ordered PbSe₀.₅Te₀.₅ (P4mm), uniaxial ε_[001] = +1%, ε⊥ = 0 by HSE06@PBE => theoretical band gap 0.80 eV [measured: unstrained PbSe0.5Te0.5 (alloy, Fm-3m): band gap 0.3 eV (300 K, optical gap)]
TiPdSi2 (Pmc21), -1% biaxial strain in the (100) plane by r2SCAN => theoretical band gap 0.00 eV
Ge₂N₄Si (P2₁/m), +1.5% biaxial strain parallel to (001), zero out-of-plane strain by r2SCAN => theoretical band gap 3.08 eV
CaFH (F4̄3m) by GW (G0W0@PBE) => theoretical band gap 8.03 eV
Si₄TiVZr₂ (Pmmm), under 7.5 GPa by WC => theoretical band gap 0.00 eV
4H-Ag (P6₃/mmc), (0001) biaxial strain, ε = +2.4% by PBEsol => theoretical band gap 0.00 eV [measured: unstrained Ag (Fm-3m): band gap 0 eV (a metal, no gap)]
AlGaO₃ (R3c), uniaxially strained by +2.4% along [0001] by GLLB-SC => theoretical band gap 6.27 eV [measured: AlGaO3 (alloy, R-3c): band gap 6.45 eV (film, XPS energy-loss onset)]
ordered In₀.₅Al₀.₅Sb (P3m1) by HSE06@PBE => theoretical band gap 1.00 eV
2H-BaMnO₃ (P6₃/mmc), magnetic moments reversed on every other (0001) plane by PBEsol => theoretical band gap 1.74 eV
AsC₃Hf₂Zr₂ (R3̄m) by r2SCAN => theoretical band gap 0.00 eV
GeO₆Si₂ (C222), (001) biaxial strain, ε = +1.5% by HSE06@PBE => theoretical band gap 6.35 eV
rutile O₂Ti (P4₂/mnm), -3% biaxial strain parallel to (001), zero out-of-plane strain by r2SCAN => theoretical band gap 2.34 eV [measured: unstrained O2Ti (rutile, P42/mnm): band gap 3.0 eV]
PbS₂Zn (P3m1) by r2SCAN => theoretical band gap 1.09 eV
tetragonal HfO₂, uniaxially strained by +3% along [100] by optB88-vdW => theoretical band gap 4.68 eV [measured: HfO2 (phase not stated): band gap 5.6 eV (approximate, gate dielectric)]
S₂TlY (R3̄m) by PBEsol => theoretical band gap 1.35 eV
Be₃Cd₃SSe₅ (P3m1), (0001) biaxial strain, ε = -1.5% by HSE06@PBE => theoretical band gap 1.61 eV
wurtzite AlSb by PBE0 => theoretical band gap 2.19 eV [measured: AlSb (F-43m): band gap 1.62 eV (300 K)]
cooperite (PtS), (100) biaxial strain, ε = +1.5% by GW (G0W0@PBE) => theoretical band gap 0.99 eV [measured: unstrained PtS (P42/mmc): optical gap 0.8 eV (298 K)]
AlCl₃ (C2/m), under 4 GPa by LDA => theoretical band gap 4.57 eV
ordered Mg₀.₅Zn₀.₅S₀.₅Se₀.₅ (P4/mmm) by r2SCAN => theoretical band gap 0.00 eV
IrNiPt₂Si₂ (R3̄m), under 8 GPa by revPBE => theoretical band gap 0.00 eV
antifluorite Mg2Ge (Fm-3m) by HSE06 => theoretical band gap 0.55 eV [measured: band gap 0.55 eV (polycrystal, thermal gap, extrapolated to 0 K)]
KLaZrTiO6 (I-4), +3% biaxial strain in the (001) plane, other dimensions held by LDA => theoretical band gap 2.31 eV
Pb₃S₂Se (C2/m), applied [001]–[010] shear of +3% by LDA (remark: doubtful: the gap is so narrow that the bands may be crossed or inverted) => theoretical band gap 0.13 eV
cubic perovskite CaO₃Sn, under 1.5 GPa by GLLB-SC => theoretical band gap 4.17 eV [measured: CaO3Sn (Pnma) at ambient pressure: band gap 4.4 eV (powder, diffuse reflectance)]
Ni₂Si (Pnma), (001) biaxial strain, ε = +3% by PBE => theoretical band gap 0.00 eV [measured: unstrained Ni2Si (Pnma): band gap 0 eV (metallic, no gap)]
BaTiO3 (Amm2) by HSE06 => theoretical band gap 3.56 eV [measured: BaTiO3 (P4mm): band gap 3.3 eV]
rutile O₂Sn (P4₂/mnm) by PBEsol (remark: doubtful) => theoretical band gap 0.88 eV [measured: band gap 3.5 eV (approximate)]
IrNiRuSi₆ (Imm2) by PBEsol => theoretical band gap 0.00 eV
ordered W₀.₂₅Mo₀.₇₅Te₂ (P6̄m2), uniaxially strained by +3% along [0001] by HSE06@PBE => theoretical band gap 1.14 eV
ellisite (AsS₃Tl₃) (R3m), under 4 GPa by GW (G0W0@PBEsol) => theoretical band gap 0.98 eV
ordered MnPS₁.₅Se₁.₅ (R3), (0001) biaxial strain, ε = +0.5% by vdW-DF-cx => theoretical band gap 1.19 eV